First-principles data

Pb$_2$Pd [I4/mmm] was studied in vdW-DF-C09, where its atomic volume equals 23.9 Å³/atom. In the lab, Pb2Pd (I4/mcm) shows a volume of 22.95 Å³/atom (diffraction).

Within GFN1-xTB (tight binding), Ge3Si2C [P3m1] (+1% biaxial strain in the (11-20) plane) is found to have an atomic volume of 20.0 Å³/atom.

Within optB88-vdW, trigonal Se [P3221] (-2% uniaxial strain along [0001]) is found to have an atomic volume of 26.3 Å³/atom. Measurements on unstrained Se (P3221) find a volume of 27.10 Å³/atom (diffraction).

Within PET-OMat-S (machine-learned potential), ScMgBiSb [P4/nmm] is found to have an atomic volume of 25.3 Å³/atom.

TaZrSi2 [R-3m] (+1% biaxial strain in the (0001) plane) was studied in GGA-PBEsol, where its atomic volume equals 17.8 Å³/atom.

CsRbSnF$_6$ [P3m1] (-1% biaxial strain in the (10-10) plane) was studied in PET-MAD-S 1.6 (machine-learned potential), where its atomic volume equals 17.8 Å³/atom.

Al$_3$PAs$_2$ [Imm2] was studied in GGA-PBE, where its atomic volume equals 22.6 Å³/atom.

Within PET-OMat-S (machine-learned potential), CaFeO2 [P4/mmm] is found to have an atomic volume of 12.8 Å³/atom. Experiment gives CaFeO2 (P4/mmm) a volume of 12.69 Å³/atom (diffraction).